In3As2Sb (P3m1, #156)
functional: PBEsol
remark: without LO-TO splitting
highest phonon wavenumber at q = 0 (without LO–TO splitting): 207 cm^-1

Au2AlBSe4 (I-4, #82)
functional: r2SCAN+D4
remark: without LO-TO splitting
highest phonon wavenumber at q = 0 (without LO–TO splitting): 531 cm^-1

monoclinic HfO2, +1% (010) biaxial strain
functional: PBEsol
remark: without LO-TO splitting
highest phonon wavenumber at q = 0 (without LO–TO splitting): 766 cm^-1
lab value: unstrained HfO2 (P21/c): highest zone-centre phonon = 773 cm⁻¹ (Raman scattering)

MgBi4O8 (P-1, #2), under biaxial strain of +2% in the (001) plane, other dimensions fixed
functional: HSE06
remark: without LO-TO splitting
highest phonon wavenumber at q = 0 (without LO–TO splitting): 575 cm^-1

Pb2CdS2Se (P-3m1, #164), P = 3 GPa
functional: r2SCAN
remark: without LO-TO splitting
highest phonon wavenumber at q = 0 (without LO–TO splitting): 260 cm^-1

ordered Hg0.5Zn0.5Se (Cm, #8), P = 1 GPa
functional: PBEsol
remark: without LO-TO splitting
highest phonon wavenumber at q = 0 (without LO–TO splitting): 222 cm^-1

YSc2Al6 (P6/mmm, #191)
functional: HISS
remark: without LO-TO splitting
highest phonon wavenumber at q = 0 (without LO–TO splitting): 433 cm^-1

YLu3Sb2S2 (Cm, #8)
functional: PBEsol
remark: without LO-TO splitting
highest phonon wavenumber at q = 0 (without LO–TO splitting): 267 cm^-1

PdSnS4 (C2/m, #12)
functional: r2SCAN+D3(BJ)
remark: without LO-TO splitting
highest phonon wavenumber at q = 0 (without LO–TO splitting): 342 cm^-1

TaNbRu (I4mm, #107)
functional: PET-MAD-S 1.6 (machine-learned potential)
remark: without LO-TO splitting
highest phonon wavenumber at q = 0 (without LO–TO splitting): 254 cm^-1

ordered InP0.5As0.5 (R-3m, #166)
functional: GFN1-xTB (tight binding)
remark: without LO-TO splitting
highest phonon wavenumber at q = 0 (without LO–TO splitting): 376 cm^-1

Hf2Ta2C3 (I4/mmm)
functional: PBEsol
remark: without LO-TO splitting
highest phonon wavenumber at q = 0 (without LO–TO splitting): 715 cm^-1

RaPbSeO6 (P312, #149)
functional: r2SCAN
remark: without LO-TO splitting
highest phonon wavenumber at q = 0 (without LO–TO splitting): 660 cm^-1

Hg3STe2 (Imm2)
functional: PET-OMAD-S (machine-learned potential)
remark: without LO-TO splitting
highest phonon wavenumber at q = 0 (without LO–TO splitting): 245 cm^-1

MgNiO2 (I41/amd), +2% biaxial strain in the (001) plane, other dimensions held
functional: HSE06
remark: not the ground state; without LO-TO splitting
highest phonon wavenumber at q = 0 (without LO–TO splitting): 511 cm^-1

LaYBi2 (R-3m, #166)
functional: r2SCAN
remark: without LO-TO splitting
highest phonon wavenumber at q = 0 (without LO–TO splitting): 159 cm^-1